{"compound": "CsF4MnRb", "space_group": "No. 33", "method": "PBE+U", "largest atomic spin magnetic moment [μB]": 4.630}
{"compound": "rock-salt lead sulfide", "space_group": "No. 225", "system": "under 4 GPa", "method": "DFT (PBE)", "bulk modulus B0 [GPa]": 70, "lab value": "PbS (galena, Fm-3m) at ambient pressure: bulk modulus 58.6 GPa (298 K, adiabatic, from single-crystal constants)"}
{"compound": "TaWCo3Cu", "space_group": "R3m", "method": "DFT (PBE)", "DOS near EF (about ±0.2 eV) [states/eV per atom]": 1.295}
{"compound": "CSi6Sn", "space_group": "No. 160", "method": "DFT (PBE)", "lowest optical-branch frequency at the BZ center (negative for an imaginary mode) [1/cm]": 100.8}
{"compound": "10H-silicon carbide", "space_group": "No. 156", "method": "DFT (PBEsol)", "cell volume per atom [Å^3/atom]": 10.4, "lab value": "volume 10.34 Å³/atom (diffraction)"}
{"compound": "CoNiSi2", "space_group": "No. 123", "system": "lattice parameters set to CoPtSi2 values", "method": "DFT (PBEsol)", "mean nearest-neighbour (NN) spacing [Å]": 2.505, "mean distance between the nickel site and the 14 closest atoms [Å]": 2.698}
{"compound": "In2LiRh", "space_group": "No. 225", "method": "DFT (PBE)", "DOS near EF (about ±0.2 eV) [states/eV per atom]": 0.386, "average Fermi velocity [10⁵ m/s]": 8.741, "G_VRH [GPa]": 36.65, "Hill Young's modulus EH [GPa]": 96.87, "elastic stiffness coefficient c11 [GPa]": 112.0, "elastic stiffness coefficient c12 [GPa]": 79.71}
{"compound": "Mg3O7Zn4", "space_group": "No. 160", "method": "SevenNet-l3i5 (machine-learned potential)", "E_form [eV/atom]": -1.93}
{"compound": "Cd2SeTe", "space_group": "R3m", "system": "-3.6% biaxial strain in the (0001) plane", "method": "bond-order (force field)", "energy difference ΔE with respect to the unstrained lattice [meV per atom]": 18.34, "mean in-plane normal stress in the tension-positive convention [GPa]": -2.859}
{"compound": "fluorite-type PtSn2", "space_group": "Fm-3m", "method": "WC", "cell volume per atom [Å^3/atom]": 22.9, "lab value": "volume 22.25 Å³/atom (diffraction)"}
{"compound": "CuI", "system": "sheet, +3% uniaxial strain in its plane, at right angles to a shortest lattice vector", "method": "PBEsol+D3(BJ)", "ionization energy [eV]": 4.63}
{"compound": "BrMoTe4", "space_group": "No. 2", "system": "under 2 GPa", "method": "r2SCAN+D3(BJ)", "remark": "doubtful", "direction-averaged hole mass mh (harmonic mean) [m₀]": 0.645}
{"compound": "CMo2NTi4", "space_group": "No. 164", "system": "under 8 GPa", "method": "DFT (PBE)", "DOS near EF (about ±0.2 eV) [states/eV per atom]": 0.864}
{"compound": "tetragonal magnesium hydride", "method": "GW (G0W0@PBE)", "theoretical lowest direct band-gap energy E_dir [eV]": 6.748}
{"compound": "AlInO3", "space_group": "No. 8", "system": "-3% (001) biaxial strain", "method": "DFT (PBEsol)", "maximum first-shell O–neighbour separation r_max [Å]": 2.194, "ε⊥ (normal to the (001) plane) [%]": 1.575}
{"compound": "CdMgTe4Zn2", "space_group": "No. 25", "system": "uniaxial strain ε = +4.5% along [010]", "method": "HSE06@PBE", "theoretical band gap Eg [eV]": 1.69}